Computed values

BiSbO4 [P-4m2], at 12 GPa; MACE-MPA-0 (machine-learned potential) (remark: doubtful); average volume per atom 12.0 Å3/atom; vs measured: BiSbO4 (C2/c) at ambient pressure: volume = 12.86 Å³/atom (293 K, diffraction)
YGaAl2N4 [#12]; r2SCAN; average volume per atom 10.2 Å3/atom
Ba2Fe4P3Br3 [Amm2], +1.5% uniaxial strain along [100]; PET-OMat-S (machine-learned potential); average volume per atom 23.9 Å3/atom
GaAlP2 [#156], -0.5% uniaxial strain along [0001]; r2SCAN; average volume per atom 20.4 Å3/atom